| compound | symmetry | theory | result | measured |
|---|---|---|---|---|
| Sb(NH3)Cl5 | Cm | r²SCAN+D4 | total magnetic moment per atom 0.00 μB/atom | - |
| Tl$_{2}$YAuTe$_{3}$ | P2$_{1}$/m, no. 11 | r²SCAN+rVV10 | volume per atom 31.3 Å³ per atom | - |
| Sillén-type BaBiO$_{2}$Br | Cmcm, no. 63 | r²SCANh | volume per atom 23.2 Å³ per atom | - |
| BrF$_{3}$ | Cmc2$_{1}$, no. 36 | diffusion Monte Carlo on cohesion (with LDA's fixed nodes, against r²SCAN+rVV10) | DMC correction to the cohesive energy -0.30 eV atom⁻¹ | - |
| RbSr$_{2}$Br$_{5}$ | I4/mcm, no. 140 | r²SCAN+rVV10 | ΔE$_{f}$ -2.32 eV atom⁻¹ | - |
| Pb2MgF6 | Aea2 | PBE | ΔE$_{f}$ -2.73 eV atom⁻¹ | - |
| SrPbBr4 | I41/amd | r²SCAN+rVV10 | volume per atom 32.8 Å³ per atom | - |
| Y$_{2}$Si$_{2}$O$_{7}$ | P4$_{1}$2$_{1}$2, no. 92 | HSE06 | computed minimum direct energy gap 7.05 eV | - |
| NaCrH$_{4}$ | P2$_{1}$, no. 4 | HSE06 | total magnetic moment per atom 0.00 μB/atom | - |
| LaTiTaO$_{6}$ | C2, no. 5 | the study of doping limits (r²SCAN, against HSE06's band edges) | p-type Fermi level limit above E$_{v}$ 2.46 eV; CBM energy minus n-type Fermi-level pinning energy 0.86 eV | - |
| K$_{2}$CuF$_{6}$ | I4/mmm, no. 139 | r2SCAN | ρ 3.23 g cm⁻³; E$_{hull}$ (compound itself excluded from the hull) -33 meV per atom; cohesive energy per atom 3.42 eV atom⁻¹ | - |
| rock-salt AgBr | Fm-3m | HSE06 | computed energy gap 2.02 eV | band gap = 2.69 eV (4.2 K, optical absorption) |
| ordered Mg$_{2.5}$Zn$_{0.5}$As$_{2}$ | P3m1, no. 156 | DD-r²SCANH with spin-orbit coupling | computed energy gap 1.46 eV | - |
| LuNbO$_{4}$ | I4$_{1}$/amd, no. 141 | r2SCAN | ρ 6.55 g cm⁻³; cohesive energy per atom 6.98 eV atom⁻¹ | - |
| SnBr$_{2}$ | C222$_{1}$, no. 20 | r²SCAN+rVV10 | volume per atom 33.7 Å³ per atom | - |
| zinc-blende MgSe | - | r²SCAN+rVV10 | ΔE$_{f}$ -1.45 eV atom⁻¹ | MgSe (Fm-3m): formation enthalpy = -293 kJ/mol (powder, tabulated experimental enthalpy) |